SiO2 [C2/c], +0.8% uniaxial strain along [001] by HSE06@PBE → calculated min. direct gap 7.481 eV; vs measured: unstrained SiO2 (P42/mnm): optical gap 8.75 eV (single crystal, 290 K, optical absorption threshold)
HgSO4 [Pmn21] by GGA-PBE → calculated min. direct gap 1.543 eV
ordered Ge₀.₂₅Si₀.₇₅ [P2/m, No. 10] by HSE06@PBE → calculated band-gap energy 1.06 eV
BiCuO₂ [P4mm, No. 99], external pressure of 2 GPa by MACE-MPA-0 (machine-learned potential) → volume per atom 14.6 Å³ per atom
MgCdGa4O8 [F-43m], -1% biaxial strain in the (001) plane by GGA-PBEsol → calculated min. direct gap 2.087 eV
wurtzite InAs [P63mc] by SevenNet-l3i5 (machine-learned potential) (remark: without LO-TO splitting) → highest Γ-point phonon frequency 202 cm-1; vs measured: InAs (P63mc): highest zone-centre phonon 217.2 cm⁻¹ (nanostructure, 78 K, Raman scattering)
sulvanite-type NbCu₃Se₄ by MS2 → calculated min. direct gap 1.915 eV; vs measured: smallest direct gap 2.45 eV (powder, optical absorption)
SnZrSe₄, freestanding sheet, biaxial in-plane strain ε = -1.6% by r2SCAN meta-GGA → vacuum work function 5.87 eV